Calculated properties

At the r2SCAN+rVV10 level, rhombohedral La4P2Te [R-3m] shows a volume of 32 Å³/atom. According to r2SCAN+rVV10, hexagonal Ba4NiRh2Zn [P-6m2] has a volume of 35 Å³/atom. According to r2SCAN+rVV10, PdPoI2 [P21/m] has a volume of 32 Å³/atom. According to r2SCAN+U+rVV10, CoBrF2 [C2/m] has a volume of 16 Å³/atom. At the DFT-r2SCAN level, KUVO6 [P21/c] shows a volume of 16 Å³/atom. As measured, it has a volume of 15.65 Å³/atom (diffraction). At the r2SCAN+rVV10 level, tetragonal Sr2Sb [I4/mmm] shows a volume of 37 Å³/atom. Measurements on it find a volume of 36.29 Å³/atom (diffraction). According to r2SCAN+rVV10, K8OBr3Cl3 [R-3m] has a volume of 34 Å³/atom. At the DFT-r2SCAN level, tetragonal SrMg2Si [P4/nmm] shows a volume of 26 Å³/atom. According to DFT-r2SCAN, Co3AuSi6 [R-3m] has a volume of 13 Å³/atom. According to DFT-r2SCAN, tetragonal HfRuPtGa [I-4m2] has a volume of 16 Å³/atom. According to DFT-r2SCAN, tetragonal Cs3Re2SF10 [I4/mmm] has a volume of 22 Å³/atom. According to DFT-r2SCAN, tetragonal Ba4PtAs [I4/mcm] has a volume of 40 Å³/atom. At the r2SCAN+rVV10 level, rhombohedral Na4Np3PuTe8 [R-3m] shows a volume of 33 Å³/atom. At the r2SCAN+rVV10 level, tetragonal BaAu4SnSb2 [P4/mmm] shows a volume of 25 Å³/atom. According to DFT-r2SCAN, orthorhombic LiSnSbS4 [Imma] has a volume of 23 Å³/atom. At the DFT-r2SCAN level, tetragonal BaMg9In2 [I41/amd] shows a volume of 25 Å³/atom. At the DFT-r2SCAN level, tetragonal MnNi14Sb [P4/mmm] shows a volume of 11 Å³/atom. At the DFT-r2SCAN level, SrMgZn2O4 [I-42m] shows a volume of 13 Å³/atom. At the r2SCAN+U level, BaInMoF6 [P-3] shows a volume of 18 Å³/atom. According to DFT-r2SCAN, triclinic Rb4B9Se9 [P-1] has a volume of 25 Å³/atom. Measurements on Rb4B9Se9 (P-1) find a volume of 24.84 Å³/atom (diffraction). At the DFT-r2SCAN level, hexagonal TmCuSn [P63/mmc] shows a volume of 21 Å³/atom. At the r2SCAN+U level, triclinic NiSeO2 [P1] shows a volume of 15 Å³/atom. According to r2SCAN+rVV10, Pt2SnBi3 [Pm] has a volume of 26 Å³/atom. According to DFT-r2SCAN, cubic Ru2ZrAl [Fm-3m] has a volume of 15 Å³/atom. At the DFT-r2SCAN level, Mn2Al [I4/mmm] shows a volume of 14 Å³/atom. According to DFT-r2SCAN, orthorhombic FeRh4Zn3 [Pmmm] has a volume of 13 Å³/atom. According to DFT-r2SCAN, orthorhombic MgMnTiS4 [Imma] has a volume of 20 Å³/atom. According to DFT-r2SCAN, cubic Laves phase MgCu2 has a volume of 14 Å³/atom. Measurements on it find a volume of 14.42 Å³/atom (diffraction). According to DFT-r2SCAN, orthorhombic Nd(SeO3)Cl [Pnma] has a volume of 17 Å³/atom. As measured, it has a volume of 16.87 Å³/atom (diffraction). At the DFT-r2SCAN level, orthorhombic Rh7Zn5B3 [Pmma] shows a volume of 12 Å³/atom. At the DFT-r2SCAN level, tetragonal Ta14W [P42/mnm] shows a volume of 18 Å³/atom. At the r2SCAN+rVV10 level, TlIn2PaBr8 [P2/m] shows a volume of 39 Å³/atom.